formula & space group & system & theory & remark & result & measured \\
\hline
cassiterite (tin dioxide) & - & (100) slab, 11.9 Å slab & r²SCAN & - & theoretical electronic band gap 2.07 eV & SnO2 (P42/mnm): band gap 3.5 eV (n-type electrode) \\
Na₂SbPN₄ & I-4 & - & LDA & - & volume per atom 12.5 A^3/atom & - \\
SrPdPtAs2 & P4/nmm & (110) surface, 4.4 Å film & GGA-PBEsol & - & mean nearest-neighbour distance 2.591 Å; film thickness t from the outermost nuclear positions 2.662 Å; shortest nearest-neighbor distance 2.481 Å & - \\
tantalum pentoxide (Ta₂O₅) & Pmmn & hafnium dopant on a tantalum site, Hf doping level: 25% & GGA-PBEsol & doubtful: the moment doesn't fit the electron count, so bands are partly filled on this k-mesh & theoretical maximum bandgap in the neighbourhood of the Fermi energy 1.923 eV; theoretical HOMO-LUMO energy gap ΔEHL 0.000 eV & undoped Ta2O5 (phase not stated): band gap 4.2 eV (300 K) \\
InGaAsSb & Cm & - & PET-MAD-S 1.6 (machine-learned potential) & - & formation energy from the elements -0.27 eV per atom & - \\
GeSb₂Se₂Te₂ & R3m & neutral tellurium self-interstitial, simulation box of 28 atoms & HSE06@PBE & - & theoretical maximum bandgap in the neighbourhood of the Fermi energy 0.325 eV; theoretical HOMO-LUMO energy gap ΔEHL 0.325 eV & - \\
SiGe₅C₆ & P31m & - & GGA-PBEsol & - & formation energy from the elements 0.43 eV per atom & - \\
Sb₂AsPF & C2/m & - & r²SCAN & - & DOS within ~0.4 eV of EF 0.133 states/eV per atom & - \\
ordered NiGe₀.₅Si₀.₅(100) & Pmn2₁ & 5.1 Å slab & GGA-PBE & - & specific surface energy 1.53 J/m2 & - \\
CaYAgGe(100) & C2/m & 16.6 Å slab & GGA-PBE & - & work function Φ 2.89 eV & - \\
cesium hexafluorosilicate (Cs₂SiF₆) & Fm-3m & (110) slab, 12.5 Å slab & GGA-PBEsol & - & theoretical Eg^dir 6.572 eV & - \\
β-gallium oxide(100) & C2/m & 6.1 Å slab & revPBE+D3(BJ) & - & CBM depth below vacuum 4.94 eV & electron affinity 4 eV (single crystal, (100) face, photoemission spectroscopy) \\